ScY3K4O8 in R-3m, rhombohedral
functional: DFT (r2SCAN)
volume: 15 Å³/atom

RuVTa2 in P4/mmm, tetragonal
functional: DFT (r2SCAN)
volume: 16 Å³/atom

Zr6CBr12 in R-3, rhombohedral
functional: r²SCAN+rVV10
volume: 26 Å³/atom

SnGaAg in P4/nmm, tetragonal
functional: DFT (r2SCAN)
volume: 21 Å³/atom

AlYB4 in Cmmm, orthorhombic
functional: DFT (r2SCAN)
volume: 10 Å³/atom

Pt5HfSc4 in P4/mmm, tetragonal
functional: DFT (r2SCAN)
volume: 18 Å³/atom

SnZn5Y6 in Cmmm, orthorhombic
functional: DFT (r2SCAN)
volume: 23 Å³/atom

UCrSe3 in Pnma, orthorhombic
functional: DFT (r2SCAN)
volume: 23 Å³/atom

SnNiF6 in R-3, rhombohedral
functional: r²SCAN+U
volume: 13 Å³/atom
experiment: volume 13.18 Å³/atom (diffraction)

Hg2NaI5 in P1, triclinic
functional: r²SCAN+rVV10
volume: 40 Å³/atom

Au4Ba3Ge2 in C2/m, monoclinic
functional: DFT (r2SCAN)
volume: 28 Å³/atom

CrSbSe4O12 in P21/c, monoclinic
functional: r²SCAN+U
volume: 14 Å³/atom

Ni2YSi in Pnma, orthorhombic
functional: DFT (r2SCAN)
volume: 15 Å³/atom

KCsGeF6 in P312, trigonal
functional: DFT (r2SCAN)
volume: 21 Å³/atom

AuAgZrHf in P4mm, tetragonal
functional: DFT (r2SCAN)
volume: 20 Å³/atom

AgHf2C in Cmcm, orthorhombic
functional: DFT (r2SCAN)
volume: 16 Å³/atom

NdTlSiS4 in P21/m, monoclinic
functional: r²SCAN+rVV10
volume: 25 Å³/atom

Be2UBa2As4 in C2/m, monoclinic
functional: DFT (r2SCAN)
volume: 25 Å³/atom

Ti5Co6Pd in Cmmm
functional: DFT (r2SCAN)
volume: 13 Å³/atom

LaBa2Te3 in C2/m, monoclinic
functional: r²SCAN+rVV10
volume: 39 Å³/atom

Rh3MnZr4 in P4/mmm, tetragonal
functional: DFT (r2SCAN)
volume: 18 Å³/atom

HfRhGe2 in Pbam
functional: DFT (r2SCAN)
volume: 16 Å³/atom
experiment: volume 16.35 Å³/atom (diffraction)

Sc3Bi2Se in C2/m
functional: r²SCAN+rVV10
volume: 24 Å³/atom

hafnium pyroarsenate in P21/c, monoclinic
functional: DFT (r2SCAN)
volume: 16 Å³/atom